compound & space group & case & method & remark & result & measured \\
\hline
cubic lead iron tantalum oxide Pb2FeTaO6 & Fm-3m, no. 225 & neutral Fe-on-Ta antisite, 40-atom simulation cell & r2SCAN & not the ground state & mean outward relaxation of the nearest neighbours around the defect -0.067 Å; largest displacement of a host atom 0.087 Å & - \\
orthorhombic titanium tungsten oxide TiWO5(100) surface & Pmn2_1, no. 31 & film 7.6 angstroms in thickness & revPBE & doubtful: it includes the strain energy of another functional's geometry & surface energy γ 0.38 J/m2 & - \\
NiAl & R-3m & neutral Ni-on-Al antisite, 32-atom cell, Ni-rich & MACE-MPA-0 (machine-learned potential) & - & formation energy E_f -0.67 eV & - \\
Heusler GeLiPd2 & - & neutral Li-on-Pd antisite, 32-atom simulation cell & rev-vdW-DF2 & doubtful: the average over energy may be far from the value at the Fermi level itself, and can even change the other way & DOS within ~0.4 eV of EF 0.405 states/eV per atom & - \\
wurtzite GeSi(10-10) surface & - & film thickness: 13.5 Å, termination: H & PBEsol & - & slab thickness between the outermost non-H nuclei 11.22 Å; minimum interatomic distance excluding H atoms 2.391 Å & - \\
CsAlBr4 & Pnma & - & r2SCAN & doubtful: it includes the strain energy of another functional's geometry & formation energy per atom -1.77 eV per atom & - \\
ThSiS & I4/mmm & O substituting for S, 1 in 10 & SevenNet-l3i5 (machine-learned potential) & - & substitution energy E_sub -1.18 eV & - \\
tetragonal BrFPb(100) surface & P4/nmm, no. 129 & film 8.3 angstroms in thickness & PBEsol & - & E_vac − E_VBM 6.45 eV & - \\
monoclinic yttrium scandium nitride Y2Sc3N5 & C2/m, no. 12 & Zr dopant on a Sc site (site 1 of 2), 1 in every 9 substituted & r2SCAN+rVV10 & doubtful: it includes the strain energy of another functional's geometry & substitution energy E_sub -0.36 eV & - \\
Si3GeSn2 & P3m1 & (11-20) surface, 6.1 Å film, hydrogen-capped & r2SCAN & - & calculated electronic band gap 1.60 eV & - \\
RuNiAl2 & P4/mmm & neutral Al vacancy, 32-atom cell & PBE & - & DOS within ~0.4 eV of EF 0.479 states/eV per atom & - \\
VNbO5 & P2/m & - & PBE & - & me* 1.25 m_0 & - \\
triclinic Al3As4Ga3P2 & P1, no. 1 & - & PBEsol & - & low-frequency dielectric constant 12.8 & - \\
monoclinic hafnium titanium sulfide HfTiS4 & Pc, no. 7 & - & PET-MAD-S 1.6 (machine-learned potential) & - & bulk modulus B0 101 GPa & - \\
tetragonal FPPbZn & P4/nmm, no. 129 & - & SevenNet-l3i5 (machine-learned potential) & - & formation energy per atom -0.95 eV per atom & - \\
monoclinic indium aluminum nitride InAl4N5 & C2/m, no. 12 & - & revPBE & - & calculated electronic band gap 3.01 eV & Al0.8In0.2N (alloy, P63mc): band gap = 4.24 eV (film, along c, 300 K, spectroscopic ellipsometry) \\